Calculated properties

With r²SCAN+rVV10, we obtain for C10H12O4 in P21, No. 4 a volume of 8.4 A^3/atom.

Calculations on the Sr-Mg-Ag compound Sr4MgAg3 in Pmm2, No. 25 with r2SCAN yield a volume of 33.4 A^3/atom.

In experiments on MnSeO4 (Pnma), the volume is 13.39 Å³/atom (diffraction). Calculations on manganese(II) selenate in Cmcm, No. 63 with r²SCAN+U yield a volume of 13.2 A^3/atom.

Calculations on Sr2Mg5As3N2 in I4/mmm with r2SCAN yield a volume of 18.8 A^3/atom.

Calculations on lithium cerium bromide (Li2CeBr6) in P-31c, No. 163 with r²SCAN+rVV10 yield a volume of 28.2 A^3/atom.

With r2SCAN, we obtain for the Y-Ru-Al compound Y2Ru3Al in R-3m, No. 166 a volume of 18.0 A^3/atom.

With r2SCAN, we obtain for the Ti-Pt-Ga compound Ti2Pt3Ga in P2/m, No. 10 a volume of 15.2 A^3/atom.

Calculations on MgCdS2 in P4/mmm with r2SCAN yield a volume of 19.1 A^3/atom.

Calculations on Ca4GaSn3 in Pmm2 with r2SCAN yield a volume of 29.4 A^3/atom.

Calculations on CrP2S7 in C2, No. 5 with r²SCAN+rVV10 yield a volume of 24.3 A^3/atom.

With r²SCAN+rVV10, we obtain for C10H10Cl2O3 in P21, No. 4 a volume of 10.0 A^3/atom.

Calculations on La2PdGa3 in P63/mmc with r2SCAN yield a volume of 21.0 A^3/atom.

With r²SCAN+rVV10, we obtain for Fr3As2Br9 in P-3m1, No. 164 a volume of 34.7 A^3/atom.

With r²SCAN+rVV10, we obtain for La5Sb4Te in Immm, No. 71 a volume of 34.6 A^3/atom.

With r2SCAN, we obtain for the Co-Pt compound CoPt7 in Fm-3m, No. 225 a volume of 14.9 A^3/atom.

Calculations on Ac2SeO6 in Fm-3m, No. 225 with r2SCAN yield a volume of 13.4 A^3/atom.